Simulation summary

Formula  Space group  Case  Functional  Remark  Result  experimental value
TiWCu2  P4mm, no. 99  -  SevenNet-0 (machine-learned potential)  doubtful: it relaxed to a cell whose proportions differ from the given one's by over 8%; without LO-TO splitting  highest zone-center phonon 258 cm⁻¹  -
ordered Cd2NiSe1.5Te1.5  Pm, no. 6  -  SevenNet-l3i5 (machine-learned potential)  -  formation energy -0.33 eV per atom  -
ZrWN2  P-6  -1% biaxial strain in the (10-10) plane  AM05  -  density of states within about 0.4 eV of the Fermi level 0.152 states/eV per atom; energy relative to the unstrained cell 4.259 meV/atom; mean in-plane stress, positive in tension -6.029 GPa  -
Ru2IrAg  C2/m, no. 12  -  SevenNet-l3i5 (machine-learned potential)  -  bulk modulus 220 GPa  -
ordered Ga1.5Al0.5O3  Cm, no. 8  at 10 GPa  PBE  -  longest distance from Ga to its first shell of neighbours 2.050 Å; change in volume -5.398 %  -
SnZr3S2Se6  Pm, no. 6  -  PET-MAD-S 1.6+D3(BJ) (machine-learned potential)  -  formation energy -1.34 eV per atom  -
W6PdZn  P4/mmm, no. 123  -  RPBE  -  theoretical band gap 0.00 eV  -
ZrTi2Mo3N6  P3m1, no. 156  -  SevenNet-l3i5 (machine-learned potential)  -  formation energy -0.92 eV per atom  -
TiSn3S8  Cmmm, no. 65  at 1.5 GPa  PBEsol  -  density of states within about 0.4 eV of the Fermi level 0.378 states/eV per atom  -
ordered In0.5Ga0.5Sb  R-3m, no. 166  -  PBE  -  bulk modulus 51 GPa  -
filled skutterudite LaFe4P12  -  +1% biaxial strain in the (001) plane  MS2  doubtful  density of states within about 0.4 eV of the Fermi level 0.276 states/eV per atom  -
YSc3In3N7  I4mm  -  PBE  -  lattice constant a 3.305 Å; lattice constant c 32.53 Å; density 6.226 g/cm³; mean distance to the nearest neighbour 2.275 Å  -
Ba2LaCu3O7  Pmmm  +1.6% biaxial strain in the (001) plane  PBEsol  -  theoretical band gap 0.00 eV  -
ordered In0.5Ga0.5P  P3m1, no. 156  -  PBEsol  -  electron effective mass 0.08 electron masses  In0.5Ga0.5P (alloy, F-43m): electron mass 0.092 m_e (film, optically detected cyclotron resonance)
Ga3P2As  P3m1, no. 156  -  GLLB-SC  -  theoretical band gap 2.19 eV  -
simple cubic As  -  -  SevenNet-l3i5 (machine-learned potential)  -  longitudinal speed of sound in a polycrystal 4.792 km/s; transverse speed of sound in a polycrystal 2.666 km/s; elastic Debye temperature 324.1 K  As (R-3m): Debye temperature 282 K (calorimetric, crystalline)
Sr2ZrRuO6  P4/mmm, no. 123  -  SevenNet-l3i5 (machine-learned potential)  -  elastic constant C44 60.47 GPa; Poisson's ratio (Hill average) 0.301; longitudinal speed of sound in a polycrystal 6.899 km/s; transverse speed of sound in a polycrystal 3.683 km/s; elastic Debye temperature 512.6 K  -
Mo5Ag2  Fmmm  -2.25% biaxial strain in the (001) plane  EAM (force field)  -  volume 15.9 Å³ per atom  -
ZrWMo  Imma, no. 74  -0.5% biaxial strain in the (001) plane  PBEsol  -  density of states within about 0.2 eV of the Fermi level 0.501 states/eV per atom; energy relative to the unstrained cell 0.910 meV/atom; mean in-plane stress, positive in tension -1.462 GPa  -
In3P2As  Cc, no. 9  -  PBEsol+D3(BJ)  doubtful: the gap is so narrow that the bands may be inverted  electron effective mass 0.02 electron masses  -
TiTaRu2  P4/mmm, no. 123  on the lattice of TiWRu2  PBE  -  density of states within about 0.2 eV of the Fermi level 0.787 states/eV per atom; mean Fermi velocity 4.104 10⁵ m/s  -
ZrRu6Si6  P6/mmm, no. 191  -  PBEsol  -  volume 14.2 Å³ per atom  -
Cr3SnP  P-421m, no. 113  -  MACE-MPA-0 (machine-learned potential)  -  formation energy 0.16 eV per atom  -
Li4TaBiNb2O12  R3, no. 146  +1.5% uniaxial strain along [0001]  rev-vdW-DF2  -  hole mass (harmonic mean over directions) 2.244 m_e  -